Computed values

Ir₂PtSi₄ [R-3m] (under 3 GPa pressure) was studied in optB88-vdW, where its density of states within about 0.2 eV of the Fermi level equals 0.339 states/eV per atom.
Within r²SCAN, Co₄Rh₅Ir [Cmmm] (remark: not the ground state; doubtful) is found to have a transverse speed of sound in a polycrystal of 2.899 km/s and an elastic Debye temperature of 410.0 K.
Within HSE, V₂Ba₂Se₂OF₂ [I4/mmm] (+1.5% strain along the [100] axis, no transverse cell relaxation) (remark: not the ground state) is found to have a net magnetic moment of 0.67 μB/atom.
CuAg₂Pt₃ [P-3m1] (+1% strain applied along the [11-20] axis) was studied in HSE12s, where its density of states within about 0.2 eV of the Fermi level equals 0.308 states/eV per atom, its energy relative to the unstrained cell equals 0.985 meV/atom and its uniaxial stress, positive in tension equals 2.199 GPa.
When PtCaO3 (Cmcm) is measured, the volume is 11.40 Å³/atom (diffraction). PtCaO₃ [Cmcm] was studied in r²SCAN, where its volume equals 11.5 Å³/atom.
FeMoCr₂ [R-3m] was studied in GGA-PBEsol, where its elastic Debye temperature equals 522.1 K.
ordered Mg₀.₂₅Hg₀.₂₅Zn₀.₅S [R3m] (-2.4% equibiaxial strain in (0001)) was studied in PET-MAD-S 1.6+D3(BJ) (machine-learned potential) (remark: without LO-TO splitting), where its highest zone-center phonon frequency equals 404 cm-1.
Sr2TiAlO6 [Fm-3m] was studied in SCAN, where its volume equals 11.4 Å³/atom.
TaGeSi [Fdd2] was studied in vdW-DF-C09, where its density of states within about 0.2 eV of the Fermi level equals 0.276 states/eV per atom.
Measurements on Ta3Au (Pm-3n) find a = 5.224 Å (A15). Within r²SCAN, A15 Ta3Au [Pm-3n] is found to have a lattice constant a of 5.210 Å, a density of 17.37 g/cm³ and a mean distance to the nearest neighbour of 2.682 Å.
Measurements on MnWO4 (P2/c) find a volume of 11.50 Å³/atom (diffraction). Within GGA-PBEsol, MnWO₄ [Cmmm] is found to have a volume of 10.7 Å³/atom.
Within rVV10, BiSeI [C2/m] (on the lattice of BiSI) is found to have a lowest optical phonon at the zone centre (negative if imaginary) of 36.50 cm⁻¹.
SnBa₂S₄ [Ama2] was studied in PBEsol+D3, where its hole mass (harmonic mean over directions) equals 0.801 m_e.
Within r²SCAN, CdCa₄SrSe₆ [C2/m] is found to have a static dielectric constant of 15.6.
W₅Nb₂ [R-3m] (+1% equibiaxial strain in (0001)) was studied in r2SCAN+SOC, where its volume equals 16.6 Å³/atom.
Cd₄ZnBeSe₆ [Cm] was studied in PET-OMAD-S (machine-learned potential), where its volume equals 24.8 Å³/atom.
Within EAM (force field), L12-ordered CuAu₃ (shear strain of +3.6% between the [110] and [001] directions) (remark: without LO-TO splitting) is found to have a highest zone-center phonon frequency of 180 cm-1.
HfTe₂ [P6₃mc] (-2% equibiaxial strain in (0001)) was studied in r2SCAN+rVV10, where its volume equals 30.4 Å³/atom.
Within GGA-PBEsol, Hf2NbV5S12 [P1] is found to have a bulk modulus of 61 GPa.
ScIn₅N₆ [P31m] was studied in GGA-PBEsol, where its elastic constant C33 equals 206.0 GPa, its elastic constant C44 equals 47.24 GPa, its Poisson's ratio (Hill average) equals 0.337, its longitudinal speed of sound in a polycrystal equals 5.670 km/s, its transverse speed of sound in a polycrystal equals 2.811 km/s and its elastic Debye temperature equals 378.8 K.
Within HSE, PtV [Cmmm] is found to have a calculated band gap of 0.00 eV.
Within rev-vdW-DF2, 2H-TaSe₂ (+1.6% strain applied along the [1-100] axis) (remark: without LO-TO splitting) is found to have a highest zone-center phonon frequency of 255 cm-1.
Within r²SCAN, Cu₃Pt₂ [R-3m] is found to have a formation energy of -0.14 eV/atom.
RuAsTe [P2₁/c] (shear strain of +5.4% between the [100] and [010] directions) was studied in r²SCAN (remark: without LO-TO splitting), where its highest zone-center phonon frequency equals 307 cm-1.